First-principles data

Fe2 Mn1 Pd2 Pt1 (C2/m) by DFT (PBEsol) => volume per atom 13.6 Å3/atom
Hf1 S2 Te2 W1 (P3̄m1), at 4.5 GPa by r2SCAN+D3(BJ) => volume per atom 20.6 Å3/atom
Au1 C2 Ge1 Hf4 (P6̄m2), +1.5% biaxial strain in the (0001) plane by r2SCAN+SOC => volume per atom 16.4 Å3/atom
K2UO4 (I4/mmm) by DFT (PBEsol) => volume per atom 17.5 Å3/atom; vs experiment: volume = 17.62 Å³/atom (diffraction)
As1 Bi1 La2 (P4/mmm) by r2SCAN meta-GGA => volume per atom 33.4 Å3/atom
C2N2O (Pbca) by r2SCAN+D3(BJ) => volume per atom 14.5 Å3/atom
Al3 Ru2 (I4/mmm) by r2SCAN meta-GGA => volume per atom 13.5 Å3/atom
CaLiGe (P63/mmc) by r2SCAN meta-GGA (remark: doubtful) => volume per atom 21.5 Å3/atom
Hf4TiAl3 (Fmmm), +3% biaxial strain in the (001) plane by r2SCAN meta-GGA => volume per atom 19.4 Å3/atom
Au2 Cu1 Sn4 (C2/m), at 1.5 GPa by DFT (PBEsol) => volume per atom 21.6 Å3/atom
Cr1 Ga1 Ru2 Zn1 (Pmmn) by PET-OMat-S (machine-learned potential) => volume per atom 13.7 Å3/atom
Ta2P (Pnma) by r2SCAN meta-GGA => volume per atom 15.7 Å3/atom
Mg3AlB8 (P6/mmm) by SG4 => volume per atom 9.1 Å3/atom
CoNi3GeSi3 (R3), +1.5% biaxial strain in the (0001) plane by DFT (PBEsol) => volume per atom 11.5 Å3/atom
stannite Cu₂CdSnSe₄ (I4̄2m), -3% uniaxial strain along [100] by DFT-LDA => volume per atom 23.3 Å3/atom; vs experiment: unstrained Cu2CdSnSe4 (I-42m): volume = 24.26 Å³/atom (diffraction)
Li5 Sc4 Zr1 (P4/mmm) by r2SCAN+D3(BJ) => volume per atom 20.2 Å3/atom
Ag1 Co2 Cu2 In1 (P3m1) by PET-OMat-S (machine-learned potential) => volume per atom 13.9 Å3/atom
Fe1 Te1 (I4/m) by r2SCAN meta-GGA => volume per atom 22.4 Å3/atom; vs experiment: Fe1 Te1 (P63/mmc): volume = 17.67 Å³/atom (diffraction)
Al2 Au1 Cu1 Se4 (I4̄), at 2 GPa by r2SCAN meta-GGA => volume per atom 22.2 Å3/atom
MoPd2Cu (Fmmm) by MACE-MPA-0 (machine-learned potential) => volume per atom 14.5 Å3/atom
Re1 S6 V2 (Cm), -1.5% uniaxial strain along [010] by rVV10 => volume per atom 17.4 Å3/atom
Pb3 Se7 Zn4 (Cm) by HSE06 hybrid DFT => volume per atom 29.0 Å3/atom
C3 Si1 Zr8 (R3̄m), at 8 GPa by r2SCAN meta-GGA => volume per atom 17.7 Å3/atom
Ag2 Co5 Ir1 (Amm2), +0.5% uniaxial strain along [001] by r2SCAN meta-GGA => volume per atom 13.1 Å3/atom